crystal  symmetry  case  functional  result  experiment
chalcopyrite CuBS₂  -  +2.25% shear strain between [110] and [001]  hybrid DFT (HSE06)  calculated smallest valence-to-conduction band gap at the same k-point 2.758 eV; energy difference ΔE with respect to the unstrained lattice 1.860 meV atom⁻¹; σ_shear 1.880 GPa  CuBS2 (I-42d): optical gap 3.61 eV (at an unstated temperature, by diffuse reflectance, on a powder)
tetragonal ZrAl₂CaO₆  P4/mmm, #123  -  HSEsol  calculated smallest valence-to-conduction band gap at the same k-point 3.872 eV  -
LiHS  Pmc21  -  PBEsol+D3(BJ)  calculated smallest valence-to-conduction band gap at the same k-point 3.272 eV  -
monoclinic ordered BCl₀.₅Br₂.₅  Pm, #6  -  HSE06+D3  calculated smallest valence-to-conduction band gap at the same k-point 5.359 eV  -
trigonal ScGe₂BiTe₅  P3m1, #156  -3% biaxial strain in the (0001) plane, other dimensions held  hybrid DFT (HSE06)  calculated smallest valence-to-conduction band gap at the same k-point 0.847 eV  -
C2H8CaN2O4Te2  P21/c  at 8 GPa  HLE16  calculated smallest valence-to-conduction band gap at the same k-point 3.110 eV  -
thortveitite-type Sc₂Si₂O₇  -  -  DD-r2SCANH  calculated smallest valence-to-conduction band gap at the same k-point 8.121 eV  -
monoclinic BiAuTe  C2/c, #15  on the lattice of AuSbTe  HISS  calculated smallest valence-to-conduction band gap at the same k-point 0.974 eV  -